crystal, space group, case, method, remark, result, measured
Mo3CrN4, P2/m, -, revPBE, doubtful: it includes the strain energy of another functional's geometry, formation energy -0.3 eV per atom, -
TiSi2O6, C222, +2% biaxial strain in the (001) plane, DFT (LDA), -, volume per atom 15 Å3/atom, -
NaScF4, P-6, +1% biaxial strain in the (11-20) plane, PET-OMat-S (machine-learned potential), -, strain energy E_s 0.871 meV per atom; average in-plane stress (σ_xx + σ_yy)/2 (tensile > 0) 1.248 GPa, -
CuRuPCl, Pmm2, -, DFT-PBE, -, N(E) within ~0.4 eV of E_F 0.697 states/eV per atom, -
GeBi2Sb2Te7, P3m1, -, rev-vdW-DF2, -, formation energy -0.2 eV per atom, -
ZnTe, F-43m, -, DFT-PBEsol, -, volume per atom 28 Å3/atom, volume 28.22 Å³/atom (diffraction)
Sr2ZrTiO6, Pmm2, -, vdW-DF-C09, -, calculated energy band gap 2.4 eV, -
ZrVN2, P4/mmm, -, DFT-PBEsol, -, formation energy -1.4 eV per atom, -
Sn3Si5C4Ge4, P3m1, at 5 GPa, DFT-r2SCAN, -, (V − V_0)/V_0 -4.485 %, -
Cu2InAlO4, P-31m, -, PBE+D3, doubtful: it includes the strain energy of another functional's geometry, formation energy -1.6 eV per atom, -
InGa2N2As, P3m1, -, DFT-PBEsol, -, N(E) within ~0.2 eV of E_F 0.118 states/eV per atom, -
PbCdSSe, R3m, -, DFT-PBEsol, -, formation energy -0.5 eV per atom, -
HfTiO4, P21212, +3% shear strain between [100] and [010], DFT-r2SCAN, -, calculated energy band gap 3.1 eV, "HfTiO4 (orthorhombic, Pbcn): optical gap 3.42 eV (nanostructure, nanocrystalline sputtered film, allowed indirect transition, optical transmission)"
Ge4S3Se5, C2, -1% biaxial strain in the (001) plane, optB88-vdW, -, calculated direct band gap 1.688 eV, -
H2S, P42nm, -, HSE06@PBE, -, calculated direct band gap 5.758 eV, -
PbSn, R-3m, -, PET-OMat-S (machine-learned potential), -, volume per atom 30 Å3/atom, -
GeMgSeTe, P4/mmm, -, DFT-PBE, -, formation energy -0.6 eV per atom, -
Ca4AlGa3Si4H4, P3m1, -, DFT-HSE06, -, calculated energy band gap 0.6 eV, -
HfSi5C6, P3m1, -, GFN1-xTB (tight binding), -, elastic stiffness c13 80.67 GPa; elastic stiffness c33 358.8 GPa; elastic stiffness c44 4.09 GPa; Poisson's ratio (Hill) 0.387, -
L12 Ni3Ge, Pm-3m, -, DFT (LDA), -, average electron speed at the Fermi level 1.663 10⁵ m/s, -
NbW2Mo, P4mm, -, PET-OMat-S (machine-learned potential), -, "elastic stiffness c44 87.21 GPa; Poisson's ratio (Hill) 0.322; speed of sound (longitudinal, polycrystalline) 5.266 km s⁻¹; isotropic aggregate V_S 2.698 km s⁻¹; Debye temperature from elastic constants 353.2 K", -
Ba4InNbO8, C2/m, at 12 GPa, MACE-MPA-0 (machine-learned potential), -, volume per atom 16 Å3/atom, -
ZnCr2Se4, Fd-3m, "-2.4% uniaxial strain along [111], other dimensions held", SevenNet-0 (machine-learned potential), -, strain energy E_s 3.944 meV per atom; uniaxial stress (tension positive) -2.485 GPa, -
Ru2NiCu, Cm, on the lattice of Co2NiCu, DFT-PBEsol, -, calculated energy band gap 0.0 eV, -